First-principles data

- Sn2S3Se (Pm): PBE+D3(BJ) total-energy difference E − E(ordered P21/m) 1.125 meV atom⁻¹
- Al3GaN4 (P3m1): PET-MAD-S 1.6+D3(BJ) (machine-learned potential) V/N 11 A^3/atom
- Pd2Cu3 (P4/mmm), +1.12% shear strain between [110] and [001]: EAM (force field) energy relative to the unstrained structure 0.360 meV atom⁻¹, shear component of the stress tensor 0.765 GPa
- Pb2SeTe (P2/m), P4/mmm order: r²SCAN calculated energy gap 0.4 eV [observed: PbSe0.5Te0.5 (alloy, Fm-3m): band gap = 0.3 eV (300 K, optical gap)]
- Y2HfTiO7 (Cm): r²SCAN V/N 13 A^3/atom
- HfZr3O8 (Pmmm), at p = 3 GPa: GGA-PBE (remark: doubtful) hole effective mass (harmonic mean over directions) 0.708 m0
- Pt5ZnAs (P4/mmm): GGA-PBE V/N 16 A^3/atom
- Cr6CdGe (Pm-3), ε_biax = -1.6% in the (001) plane: GGA-PBEsol density of states N(E) averaged over approximately EF ± 0.2 eV 0.685 states/eV per atom, energy relative to the unstrained structure 9.032 meV atom⁻¹, average of the two in-plane principal stresses (tension taken as positive) -7.414 GPa
- CoWO3F (P2_1/c): PBE+U net magnetic moment μ 0.0 μ_B/atom
- hcp Fe (P6_3/mmc): GGA-PBEsol a-axis lattice constant 2.428 Å, length of lattice vector c 3.840 Å, mass density 9.462 g/cc, nearest-neighbor distance averaged over all atoms 2.377 Å [observed: Fe (Im-3m): density = 7.874 g/cm³ (at STP)]
- NbN (P6_3mc): r²SCAN mass density 6.767 g/cc, nearest-neighbor distance averaged over all atoms 1.973 Å, a-axis lattice constant 3.175 Å, length of lattice vector c 6.012 Å, minimum Nb–neighbor distance d_min 1.973 Å [observed: NbN (fcc, Fm-3m): density = 8.47 g/cm³]
- Si5Ge3Sn2 (R3m): PET-OMAD-S (machine-learned potential) formation energy per atom 0.1 eV per atom
- SnZn3Se4 (P4/mmm), keeping the SnZn3S4 lattice: rev-vdW-DF2 (remark: doubtful) density of states N(E) averaged over approximately EF ± 0.2 eV 0.208 states/eV per atom
- Mo4SSeTe6, 2D form, -1.5% in-plane biaxial strain: GGA-PBEsol calculated energy gap 0.0 eV
- Sc3AlN4 (C2/m), +6.75% shear strain between [100] and [010]: PW91 calculated energy gap 0.3 eV
- TaVC2 (R-3m): r²SCAN V/N 10 A^3/atom